B3LYP gives a (10-10) slab of NaBaP in No. 189 (6.8 Å film) a calculated bandgap of 1.34 eV.
PBE predicts that a (110) slab of ordered Ta0.5Nb0.5Ru in No. 123 (8.7 Å film) has a calculated bandgap of 0.00 eV.
PBEsol predicts that a (11-20) slab of ordered GaP0.5As0.5 in No. 156 (7.8 Å film) has a calculated bandgap of 1.49 eV. When bulk GaP0.5As0.5 (alloy, F-43m) is measured, the band gap is 2.05 eV.
HSE06@PBE predicts that a (010) slab of InGaAlP3 in No. 8 (4.0 Å film) has a calculated bandgap of 2.82 eV.
LDA gives In4TeSe2S in No. 6 (remark: doubtful: the gap is so narrow that the bands may be crossed or inverted) a calculated bandgap of 0.13 eV.
PBE gives an atomically thin sheet of ReMoW2S8 a calculated bandgap of 0.00 eV.
r2SCAN predicts that a (100) slab of GaAl5 in No. 12 (18.1 Å film) has a calculated bandgap of 0.00 eV.
PBE gives Sc2CSe in No. 156 a calculated bandgap of 1.16 eV.
RPBE+D3 predicts that the (10-10) surface of wurtzite CdTe in P63mc (4.0 Å film) has a calculated bandgap of 1.84 eV. In the lab, CdTe (P63mc) shows a band gap of 1.47 eV (film, UV-Vis absorption).
optB88-vdW predicts that an atomically thin sheet of Sc2SeTe2 in No. 166 (1 layer) has a calculated bandgap of 0.22 eV.
PBE+D3 gives ordered Ga0.5Al0.5N in No. 8 a calculated bandgap of 2.82 eV.
HSE06@PBE gives a (10-10) slab of 2H-carborundum in No. 186 (8.0 Å film, hydrogen-capped) a calculated bandgap of 3.97 eV. Measurements on bulk SiC (2H, P63mc) find a band gap of 3.2 eV.
PBE gives a sheet of GeBiSbTe4 in Pm (1 layer) a calculated bandgap of 0.39 eV. In experiments on bulk GeBiSbTe4 (trigonal, R-3m), the band gap is 0.2 eV.
PBE+D3(BJ) predicts that a (10-10) slab of Cd3Se2Te in No. 186 (11.4 Å film) has a calculated bandgap of 0.92 eV.
HSE06@PBE predicts that the (010) surface of SnGeO4 in P21/c (9.4 Å film) has a calculated bandgap of 3.08 eV.
mBJ gives ordered Mg0.5Zn0.5O in No. 8 a calculated bandgap of 3.83 eV. Experiment gives Mg0.5Zn0.5O (alloy) a band gap of 4.5 eV (film).